Calculated properties

When Ta (Im-3m) is calculated with DFT-PBE, the bulk modulus is 197 GPa. When it is measured, the bulk modulus is 197 GPa (polycrystal, 293 K).
We ran MS2 on cubic CsCdCl$_3$ and found that its bulk modulus is 34 GPa.
We ran DFT-PBEsol on cubic SrHfO$_3$ (Pm-3m) and found that its bulk modulus is 173 GPa.
We ran MACE-MPA-0+D3(BJ) (machine-learned potential) on YInO$_3$ (yttrium indium oxide) (R32) and found that its bulk modulus is 150 GPa.
When BaHgO$_2$ (barium mercury oxide) (R-3m) is calculated with MACE-MPA-0 (machine-learned potential), the bulk modulus is 51 GPa.
We ran DFT-PBE on ordered Sn$_{0.5}$Ge$_{0.5}$O$_2$ (Cmmm) and found that its bulk modulus is 188 GPa.
When TiO$_2$ (titanium oxide) (Pa-3) (in the SnO$_2$ lattice) is calculated with DFT-PBEsol, the bulk modulus is 120 GPa. In the lab, unstrained TiO2 (tetragonal) shows a bulk modulus of 206 GPa (polycrystal, 293 K, isotropic average from single-crystal data).
When body-centered cubic Nb is calculated with r²SCAN+D3(BJ), the bulk modulus is 183 GPa. Experiment gives it a bulk modulus of 170 GPa (polycrystal, 293 K).
When YInN$_2$ (yttrium indium nitride) (P3m1) is calculated with DFT (LDA), the bulk modulus is 114 GPa.
When NbMo3S7Se (Pm) is calculated with GFN1-xTB (tight binding) (remark: doubtful: it relaxed to a cell whose proportions differ from the given one's by over 8%), the bulk modulus is 51 GPa.
We ran PET-OMat-S (machine-learned potential) on YZnFeO$_4$ (yttrium zinc iron oxide) (R3m) and found that its bulk modulus is 144 GPa.
When PbSi9 (I-4) is calculated with GFN1-xTB (tight binding), the bulk modulus is 77 GPa.
When HfTaB$_2$ (hafnium tantalum boride) (P4/mmm) is calculated with MACE-MPA-0 (machine-learned potential), the bulk modulus is 222 GPa.
When Bi2ScAlO6 (P4/mmm) is calculated with MACE-MPA-0 (machine-learned potential), the bulk modulus is 161 GPa.
When W$_4$Ag intermetallic (I4/mmm) is calculated with EAM (force field), the bulk modulus is 258 GPa.
We ran DFT (r2SCAN) on MoO$_3$ (molybdenum oxide) (Pm-3m) and found that its bulk modulus is 230 GPa.
We ran MACE-MPA-0 (machine-learned potential) on MgMnTe2 (Cm) and found that its bulk modulus is 38 GPa.
When SrCdSnH$_2$ (strontium cadmium tin hydride) (P3m1) is calculated with DFT-PBEsol, the bulk modulus is 41 GPa.
When Pt (Fm-3m) is calculated with SevenNet-0 (machine-learned potential), the bulk modulus is 251 GPa. As measured, Pt (Fm-3m) has a bulk modulus of 280 GPa (isothermal).
We ran PET-OMat-S (machine-learned potential) on Mo$_4$AlSe$_8$ (molybdenum aluminum selenide) (R3m) (remark: doubtful) and found that its bulk modulus is 75 GPa.
We ran MEAM (force field) on Fe$_5$Co$_2$Ni$_3$ intermetallic (P2/m) and found that its bulk modulus is 202 GPa.
When SrZrO3 (Pm-3m) (at 12 GPa) is calculated with SevenNet-l3i5 (machine-learned potential), the bulk modulus is 200 GPa. In experiments on SrZrO3 (Pnma) at ambient pressure, the bulk modulus is 157 GPa (powder, quoted from McKnight et al. and Knight and Bull).
We ran PET-OMAD-S (machine-learned potential) on Pt$_2$NCl (P-4m2) and found that its bulk modulus is 139 GPa.
We ran PET-OMat-S (machine-learned potential) on Ga$_3$In$_3$N$_4$As$_2$ (Cm) and found that its bulk modulus is 93 GPa.
When FePt3Ni2 (P2/m) is calculated with PET-OMat-S (machine-learned potential), the bulk modulus is 163 GPa.
When In$_5$AlP$_6$ (indium aluminum phosphide) (P-4m2) is calculated with MACE-MPA-0 (machine-learned potential), the bulk modulus is 73 GPa.
We ran DFT (LDA) on ordered TiS$_{0.5}$Se$_{1.5}$ (P3m1) and found that its bulk modulus is 47 GPa.
When MgZnO2 (Pmn21) is calculated with DFT (LDA), the bulk modulus is 140 GPa.
When Ca2TiSnO6 (P4/mmm) is calculated with SevenNet-0 (machine-learned potential), the bulk modulus is 162 GPa.
When ordered GeTe$_{0.5}$Se$_{0.5}$ (P4/mmm) is calculated with rev-vdW-DF2, the bulk modulus is 54 GPa. When GeTe0.5Se0.5 (alloy, R3m) is measured, the bulk modulus is 43 GPa (synchrotron powder XRD in a diamond anvil cell).
When AlGaP2 (P3m1) is calculated with GFN1-xTB (tight binding), the bulk modulus is 69 GPa.
We ran PET-OMAD-S (machine-learned potential) on CuZnS2 (Pmc21) and found that its bulk modulus is 81 GPa.